crystal, space group, system, method, result, experiment
CuBeAuSiTe4, "I-4, No. 82", temperature: 300, r2SCAN+rVV10, "lattice thermal conductivity along the most conductive direction at room temperature (BTE, r2SCAN) 1.92 W/mK; average lattice thermal conductivity κL at room temperature without isotope scattering (Boltzmann transport equation, r2SCAN) 1.79 W/mK; proportion of heat-carrying phonon scattering due to four-phonon interactions in an r2SCAN BTE calculation at room temperature 21.2 %; MFP below which phonons contribute 50% of κ_lat at room temperature (r²SCAN, BTE) 46.8 nm; lattice thermal conductivity κa at room temperature from r2SCAN BTE calculations 1.92 W/mK; component of the lattice thermal conductivity tensor along b at room temperature (DFT-r2SCAN, BTE) 1.92 W/mK", -
Mg2TiNi2, "P-3m1, No. 164", -, DFT (r2SCAN), spin polarization P of the electric current (P < 0 for minority spin) 0.00 %; minimum plasma frequency over all directions 3.68 eV; largest principal value of the plasma frequency tensor 4.90 eV; ρ0λ 10.9 10⁻¹⁶ Ω m²; minimum ρλ over the transport axes 9.6 10⁻¹⁶ Ω m²; ρ × λ (worst-case axis) 15.3 10⁻¹⁶ Ω m², -
BaMo2O4, "Pnma, No. 62", -, r2SCAN+U, largest site-resolved magnetic moment 1.76 μB; magnetization 0.00 T; E(lowest non-FM order) − E(FM) -46 meV per magnetic atom, -
Li2Sn2Te3, R-3m, -, HSE06+D3, computed direct band gap 0.87 eV; ρ 5.64 g/cm³; signed distance to the hull of all other phases (positive above) 47 meV atom⁻¹, -
Mn10FeGe9N20, I-4, -, DFT (r2SCAN), B0 168 GPa, -
GdBiFe2O6, P21/m, -, hybrid DFT (HSE06), computed direct band gap 3.27 eV; computed band gap with SOC 3.14 eV, "GdBiFe2O6 (alloy, Pnma): band gap = 1.8 eV (UV-vis absorption)"
MgAl2Si2, P-3m1, -, r2SCAN+rVV10, computed band gap 0.00 eV, -
Sn(NH3)Br2, "Cm, No. 8", -, rev-vdW-DF2, ρ 3.69 g/cm³; signed distance to the hull of all other phases (positive above) -10 meV atom⁻¹, -
Sc6HfTa2C6N3, "P-31m, No. 162", -, DFT (r2SCAN), magnetic moment 0.00 μ_B/atom, -
K2AuBi, "Cmcm, No. 63", -, r2SCAN+rVV10, B0 19 GPa, -
RuIr4Te6Se4(401) surface, "C2/m, No. 12", -, r2SCAN+rVV10, γ_surf 0.83 J/m², -
Tl3Ir5Te10, "C2/m, No. 12", -, DFT (r2SCAN), atomic volume 29.4 Å3/atom, -
AlSnSbO6, P312, -, DFT (r2SCAN), formation enthalpy -2.12 eV atom⁻¹, -
monoclinic wolframite-type CuWO4, P2/c, -, "HSE06, on the structure from r2SCAN+U", high-frequency dielectric constant 5.01, "CuWO4 (P-1): electronic permittivity = 4.5 (along c, fit to index dispersion from interference fringes)"
CsZnInAs2, I-4m2, -, "HSE06, with r2SCAN's spin-orbit correction", computed photodiode band gap 0.64 eV, -
La2Si2As2P3H, P21, (101) surface, DFT (r2SCAN), γ_surf 0.70 J/m², -
Pt4AsTe2, "R3m, No. 160", -, r2SCAN+D4, B0 64 GPa, -
Fe4RhAlSi4, "P4mm, No. 99", -, DFT (r2SCAN), largest site-resolved magnetic moment 0.55 μB; magnetization 0.00 T; magnitude of the spin polarization at the Fermi level 0.00 %; E(lowest non-FM order) − E(FM) -4.6 meV per magnetic atom, -
Mo2O(103) surface, "I41/amd, No. 141", -, DFT (r2SCAN), vacuum work function 4.12 eV, -
Sr2Ir3O8, "C2/m, No. 12", -, DFT (r2SCAN), atomic volume 14.0 Å3/atom, -
YSiHBrF3, "Pm, No. 6", -, DFT (r2SCAN), B0 18 GPa, -
Mg14Ti7O12N9, P-3m1, -, "r2SCAN, from the optical spectrum", free-carrier plasma frequency ωp 2.53 eV, -
W2Be2C3, "P63/mmc, No. 194", -, DFT (r2SCAN), magnetic moment 0.00 μ_B/atom, -
CuSbTe2, P3m1, -, strained cells' stresses (r2SCAN+rVV10), longitudinal elastic constant supplied to AMSET 89 GPa, -
Sr3Ta2Si2N8, "Pca21, No. 29", -, DFT (r2SCAN), atomic volume 15.7 Å3/atom, -
Dy3ScAlS7, "P63, No. 173", spin-paired calculation, r2SCAN+rVV10, formation enthalpy -2.11 eV atom⁻¹, -
Cu3GaTiSe4, "P-43m, No. 215", temperature: 300, "Boltzmann equation in PET-MAD, on a structure that the potential relaxed and DFT didn't", "Tr(κL)/3 of the isotope-pure crystal at room temperature from the phonon Boltzmann equation with an ML interatomic potential 1.40 W/mK; average phonon linewidth as a percentage of frequency at room temperature from a BTE calculation with a machine learning potential (MLP) 3.18 %; off-diagonal share of the lattice thermal conductivity at room temperature in an MLIP-based BTE calculation 9.36 %; proportion of heat-carrying phonon scattering due to 4-phonon interactions at room temperature (Peierls-Boltzmann equation, machine-learning force field) 9.4 %; phonon MFP at 50% of cumulative κL at room temperature from the Boltzmann transport equation with an MLIP 11.9 nm", -
Mo2MnB2(310) surface, "P4/mbm, No. 127", -, DFT (r2SCAN), vacuum work function 4.29 eV, -
As2Se2S, "P21/c, No. 14", -, r2SCAN+rVV10, atomic volume 25.5 Å3/atom, -
GaAlSiO4, "Pna21, No. 33", -, DFT (r2SCAN), ρ 3.10 g/cm³; signed distance to the hull of all other phases (positive above) 122 meV atom⁻¹; cohesion energy 5.82 eV atom⁻¹, -
rutile-type RuO2(100) surface, -, -, DFT (r2SCAN), vacuum work function 5.93 eV, RuO2 (P42/mnm): work function = 5.1 eV
Ta2OsIrSnSb, "R3m, No. 160", -, r2SCAN+rVV10, modulus of elasticity in shear 84.6 GPa; elastic modulus (E) 223 GPa, -